DFT results

| crystal | symmetry | system | method | remark | result | measured |
|---|---|---|---|---|---|---|
| AgAuF4 | #140 | under biaxial strain of +2% in the (001) plane | r²SCAN | doubtful | unit-cell parameter c 10.52 Å; average nearest-neighbor distance ⟨dNN⟩ 2.050 Å | unstrained AgAuF4 (I4/mcm): a = 5.791, c = 10.817 Å (diffraction) |
| TaRuP2 | Pmm2 | on the lattice of TaNbP2 | LDA | - | electronic density of states near the Fermi level (within about 0.2 eV) 0.626 states/eV per atom | - |
| Se | #221 | - | HSEsol | - | computed Eg 0.00 eV | Se (P3121): band gap = 1.79 eV |
| OsSi | #194 | initial structure: wurtzite | PBEsol | - | ΔE relative to P213 868.5 meV atom⁻¹ | - |
| ZnO | F-43m | - | r²SCAN+D3(BJ)+SOC | - | mean atomic volume 11.7 A^3/atom | ZnO (P63mc): volume = 11.90 Å³/atom (298 K, diffraction) |
| ordered W0.25Mo0.75S2 | #25 | (010) biaxial strain, ε∥ = +2%, ε⊥ = 0 | HSE06@PBE | - | computed Eg 1.18 eV | - |
| Pb2ZrHfO6 | #25 | - | HSE06 | - | computed Eg 3.20 eV | - |
| beta-Ge3N4 | - | - | PBE | - | bulk modulus B0 174 GPa | bulk modulus = 218 GPa (β) |
| Pb3NP | Pm-3m | - | MACE-MPA-0 (machine-learned potential) | doubtful: the cell is unstable against strain in DFT | speed of sound (longitudinal, polycrystalline) 2.701 km/s; transverse elastic wave velocity in the polycrystal 1.246 km/s; Debye characteristic temperature from elastic data 144.1 K | - |
| Ba2MnVSb4 | #119 | under biaxial strain of +3% in the (001) plane | PBEsol | not the ground state | electronic density of states near the Fermi level (within about 0.2 eV) 0.641 states/eV per atom; spin polarization near EF -11.78 %; maximum atom-resolved spin moment 3.227 μ_B; E_strain 9.181 meV atom⁻¹; average in-plane stress (tensile positive) 1.746 GPa | - |
| Ga3PAs2 | #119 | - | r²SCAN+rVV10 | - | mean atomic volume 21.7 A^3/atom | - |
| Cu4CdMgSn2S8 | #111 | - | PET-OMat-S (machine-learned potential) | - | formation energy from the elements -0.52 eV per atom | - |
| TaC | #156 | - | rVV10 | - | formation energy from the elements 0.56 eV per atom | TaC (cubic face-centered, Fm-3m): formation enthalpy = -0.737 eV/atom |
| β-quartz GeO2 | P6222 | - | r²SCAN | - | ρ_calc 3.527 g cm⁻³; average nearest-neighbor distance ⟨dNN⟩ 1.731 Å; unit cell dimension a 5.373 Å; unit-cell parameter c 5.910 Å; avg. NN distance at the Ge site (4 neighbors) 1.731 Å | GeO2 (tetragonal, P42/mnm): density = 6.239 g/cm³ (298 K) |
| rock-salt RbCl | Fm-3m | - | PET-MAD-S 1.6 (machine-learned potential) | without LO-TO splitting | highest Γ-point phonon frequency 119 1/cm | RbCl (Fm-3m): highest zone-centre phonon = 118 cm⁻¹ (film, far-infrared transmission) |
| Cs2LiGaI6 | #123 | - | SevenNet-l3i5 (machine-learned potential) | - | modulus of rigidity (Hill average) 5.88 GPa; E_Hill 15.46 GPa; single-crystal elastic constant C11 24.54 GPa; single-crystal elastic constant C12 9.84 GPa; single-crystal elastic constant C13 9.15 GPa; single-crystal elastic constant C33 19.92 GPa | - |
| ordered Sn0.5Ge0.5Se2 | #164 | - | rev-vdW-DF2 | - | mean atomic volume 24.4 A^3/atom | - |
| rock-salt TiN | #225 | - | rSCAN | - | electronic density of states near the Fermi level (within about 0.2 eV) 0.395 states/eV per atom; mean Fermi speed 7.491 10⁵ m/s | - |
| TiVSi2 | #47 | - | r²SCAN | - | transverse elastic wave velocity in the polycrystal 3.697 km/s; Debye characteristic temperature from elastic data 517.0 K | - |
| ordered Mg3Sb1.5As0.5 | #166 | - | MACE-MPA-0 (machine-learned potential) | - | bulk modulus B0 41 GPa | - |
| sylvite (KCl) | - | at a pressure of 2 GPa | r²SCAN | - | computed lowest direct band-gap energy E_dir 6.149 eV | KCl (rocksalt, Fm-3m) at ambient pressure: band gap = 8.4 eV |
| Y3Si6N11 | P4bm | - | PBEsol | - | mean atomic volume 11.9 A^3/atom | - |
| NbSiC2 | P3m1 | +1.5% uniaxial strain along [1-100] | CHGNet 0.3.0 (machine-learned potential) | - | E_strain 0.884 meV atom⁻¹; tension-positive uniaxial stress 2.255 GPa | - |
| Al2NAs | #31 | - | LDA | - | ρ_calc 3.962 g cm⁻³; average nearest-neighbor distance ⟨dNN⟩ 2.022 Å; unit cell dimension a 3.435 Å; lattice parameter b 7.379 Å; unit-cell parameter c 4.725 Å; avg. NN distance at the N site (4 neighbors) 1.935 Å | - |